Task: estimate the GGA-PBEsol result for TaNbAsP (Imm2) (+1.5% uniaxial strain along [100]).
Answer: mean atomic volume 16.4 Å³ per atom

Q: What does GGA-PBE give for ZrV$_3$Si$_4$ (Pm, No. 6)?
A: The crystallographic density D$_x$ is 5.129 g/cm3, the ⟨d$_{NN}$⟩ is 2.471 Å, the unit-cell parameter a is 4.946 Å, the cell parameter along the b axis is 3.690 Å, the c-axis lattice parameter is 6.325 Å and the conventional-cell β is 91.61 degrees.

Task: estimate the PET-OMAD-S (machine-learned potential) result for wurtzite InSb (P63mc) (+2% biaxial strain in the (0001) plane).
Answer: mean atomic volume 35.5 Å³ per atom
Measurements on unstrained InSb (F-43m) find a volume of 34.12 Å³/atom (diffraction).

Q: What does revTPSS give for Ta$_4$WTiC$_6$ (C2/m, No. 12) (-1.2% (100) biaxial strain)?
A: The density of states within about 0.4 eV of the Fermi energy is 0.321 states/eV per atom.

Q: What does HSE06@PBE give for In$_3$Ga$_2$AlP$_6$ (P3m1, No. 156)?
A: The calculated lowest direct bandgap is 1.428 eV.

Task: estimate the DFT-LDA result for ordered Sn$_{0.5}$Ge$_{0.5}$S (Pmn2$_1$, No. 31).
Answer: minimum optical phonon frequency ω$_{min}$ at the Γ point (imaginary modes negative) 49.16 1/cm

Task: estimate the PET-OMAD-S (machine-learned potential) result for Pb$_6$S$_3$SeTe$_2$ (C2/m, No. 12) (remark: without LO-TO splitting).
Answer: top zone-centre optical mode 180 1/cm

Task: estimate the HSE result for AsInS2Te (Imm2) (on the lattice of ScInS2Te).
Answer: calculated E$_{gap}$ 1.03 eV

Q: What does GGA-PBEsol give for InAlP2 (P-4m2) (-1% uniaxial strain along [001])?
A: The mean atomic volume is 22.7 Å³ per atom.

Task: estimate the GGA-PBEsol result for alpha-quartz silica.
Answer: minimum optical phonon frequency ω$_{min}$ at the Γ point (imaginary modes negative) 121.5 1/cm, mean electronic dielectric constant ε$_∞$ 2.481, long-wavelength refractive index n$_∞$ averaged over polarisation directions 1.575 and double refraction (n$_e$ − n$_o$) 0.009
Experimentally, it has an electronic permittivity of 2.4 (α-quartz), a refractive index of 1.55 (quartz, average index) and a size of the birefringence of 0.009 (quartz (amethyst), single crystal).

Task: estimate the GGA-PBEsol result for Fe2Co3Ni3 (P4mm).
Answer: unit-cell parameter a 3.489 Å, c-axis lattice parameter 6.949 Å, crystallographic density D$_x$ 9.121 g/cm3 and ⟨d$_{NN}$⟩ 2.453 Å

Q: What does GGA-PBE give for RbLiTa2O6 (Pmm2)?
A: The mean atomic volume is 13.2 Å³ per atom.

Q: What does r²SCAN give for rock-salt cadmium telluride (at the lattice parameters of HgTe)?
A: The elastic stiffness constant C$_{44}$ is 19.41 GPa, the polycrystalline Poisson's ratio ν (Hill average) is 0.316, the speed of sound (longitudinal, polycrystalline) is 3.429 km/s, the isotropic aggregate V$_S$ is 1.778 km/s and the θ$_D$ from the mean sound velocity is 194.4 K.
Experimentally, unstrained CdTe (F-43m) has a Poisson's ratio of 0.4, a longitudinal speed of sound of 3.08 km/s and a Debye temperature of 164 K (from elastic constants). Experimentally, unstrained CdTe (zincblende, F-43m) has a transverse speed of sound of 1.7 km/s (300 K).

Q: What does r²SCAN give for Ba10InAl10Bi (Pmm2) (+0.8% biaxial strain in the (001) plane)?
A: The unit-cell parameter a is 6.123 Å, the cell parameter along the b axis is 11.37 Å, the c-axis lattice parameter is 10.51 Å, the crystallographic density D$_x$ is 4.465 g/cm3, the ⟨d$_{NN}$⟩ is 3.183 Å and the min. Bi–1NN distance is 3.538 Å.

Task: estimate the PET-OMat-S (machine-learned potential) result for In3As2Sb (P3m1).
Answer: bulk elastic modulus 42 GPa

Task: estimate the WC result for WO3 (P4/nmm).
Answer: mean atomic volume 14.0 Å³ per atom
When it is measured, the volume is 13.83 Å³/atom (diffraction).